Compound  Symmetry  Case  experiment  Theory  Remark  Bulk modulus [GPa]
tetragonal CoPt2Mo  P4/mmm  -  -  SevenNet-l3i5 (machine-learned potential)  -  222
orthorhombic PbSnSi2O8  Cmmm  -  -  DFT-PBEsol  -  223
cubic InCuPtHf  F-43m  -  -  DFT-PBEsol  -  165
tetragonal AlNi2Hf2Sb  I-42d  -  -  SevenNet-l3i5 (machine-learned potential)  -  137
NiAuPb2  P-3m1  -  -  hybrid DFT (HSE06)  -  75
monoclinic HgTi2I2Br2  C2/m  -  -  DFT-PBEsol  -  15
Cu2Au2Ag  C2/c  -  -  EAM (force field)  -  138
RuPdGa2  P4/mmm  -  -  DFT-PBEsol  -  198
TlIn3P2Bi2  C2  -  -  MACE-MPA-0 (machine-learned potential)  -  41
rhombohedral SnCuTe2  R-3m  -  -  DFT-PBEsol  -  66
tetragonal hafnium germanate (HfGeO4)  I4_1/amd  -  HfGeO4 (I41/a): bulk modulus = 242 GPa (high-pressure angle-dispersive powder X-ray diffraction)  DFT-PBEsol  -  213
trigonal InZnCsF6  P312  -  -  DFT-PBEsol  -  32
rhombohedral IrAuTe2  R-3m  -  -  PET-OMat-S (machine-learned potential)  -  79
Mg3Mo2WRh6  Cmmm  -  -  DFT-PBEsol  -  177
rhombohedral Co2LaSi  R-3m  -  -  HISS  -  120
tetragonal AlNiRuTa  P4mm  -  -  MACE-MPA-0 (machine-learned potential)  doubtful: it relaxed to a cell whose proportions differ from the given one's by over 8%  205
cubic GaIrV6  Pm-3  -  -  hybrid DFT (HSE06)  -  232
triclinic InTlSr2BrCl5  P1  -  -  MACE-MPA-0 (machine-learned potential)  -  18
tetragonal ZnMgSe2  I-42d  -  -  PET-OMat-S (machine-learned potential)  -  50
arsenopyrite (iron arsenic sulfide)  -  under an applied pressure of 3 GPa  FeAsS (P21/c): bulk modulus = 123 GPa (powder, synchrotron X-ray diffraction in a diamond anvil cell to 28.2 GPa)  DFT (r2SCAN)  -  168
monoclinic AlCuAg2  P2/m  -  -  PET-OMat-S (machine-learned potential)  -  104
trigonal CuScSe2  P-3m1  -  -  MACE-MPA-0+D3(BJ) (machine-learned potential)  -  85
Ca2Fe3CoSi2P2  C2  -  -  DFT-PBEsol  -  124
rhombohedral ZnB2GeO6  R-3  -  -  MACE-MPA-0 (machine-learned potential)  -  161